First-principles data

At the rev-vdW-DF2 level, cotunnite-type lead bromide shows a net magnetization of 0.00 μB per atom. At the DFT-r2SCAN level, tetragonal lithium calcium germanate (I-42m) shows a density ρ of 3.65 g cm⁻³, a signed distance to the hull of all other phases (positive above) of -15 meV atom⁻¹ and an E_coh of 4.99 eV per atom. At the r²SCAN, for the best-conducting or the mean polarisation level, hexagonal TaHfB₄ (P6/mmm) (remark: above a zero of ε1 at 2.79 eV that is too damped to count) shows an energy of the first plasmon for the polarisation of highest conductivity or averaged over polarisations of 23.07 eV. At the r²SCAN+rVV10, averaged at 300 K level, orthorhombic Rb₂P₂S₆ (Immm) shows an average effective mass of holes of 1.17 m_e. At the DFT-r2SCAN level, rhombohedral PtSiS (R3) (temperature: 300) shows a max. principal κL (300 K, BTE, r2SCAN) of 36.75 W/(m K), an isotopically pure average lattice thermal conductivity at 300 K (r2SCAN, BTE) of 35.37 W/(m K), a 4-phonon to total scattering rate ratio for heat-carrying modes (phonon BTE, r2SCAN, 300 K) of 4 % and a phonon mean free path at which the normalized cumulative κL reaches 0.5 (BTE with r2SCAN, T = 300 K) of 214.4 nm. As measured, As2Te3 (C2/m) has a band gap of 1.0 eV (298 K). At the DFT-HSE06 level, α-arsenic telluride shows a calculated smallest direct gap of 0.88 eV. At the r²SCAN, from the Fermi surface level, Co3PdN (Pm-3m) shows a mean plasma frequency of 2.92 eV. According to DFT-PBEsol, MoCoNi2 (I4/mmm) has a formation energy per atom of -0.07 eV per atom. When V2O5 (Pmmn) is measured, the density is 3.4 g/cm³ (given as relative density) and the cohesive energy is 5.6292 eV per atom (0 K). According to DFT-r2SCAN, orthorhombic vanadium pentoxide (P2₁2₁2₁) has a density ρ of 3.23 g cm⁻³ and an E_coh of 5.81 eV per atom. At the PET-OMat, quasi-harmonic to first order (on a structure that the potential relaxed and DFT didn't) level, tetragonal ReW₂Si₂ (P4/mbm) shows a MLIP-predicted CLTE at T = 300 K, averaged over the three axes of 4.5 ppm/°C, an average linear CTE (300–1000 K, MLIP) of 4.9 ppm/°C, an average Grüneisen parameter at 300 K from a machine-learning potential of 1.23, an αa(300 K) from a machine-learned interatomic potential of 6.0 ppm/°C, a linear thermal expansion coefficient along the b axis at 300 K from a machine-learned potential of 6.0 ppm/°C and a thermal expansion coefficient along the c axis at 300 K from a machine-learned potential of 1.4 ppm/°C. According to r²SCAN, from the Fermi surface, trigonal FeReW (P3m1) has a mean plasma frequency of 5.51 eV. Experimentally, WS2 (P63/mmc) has a formation enthalpy of -259.4 kJ/mol (thermochemical tables). According to r²SCAN+rVV10, rhombohedral tungsten disulfide has a formation energy per atom of -0.92 eV per atom.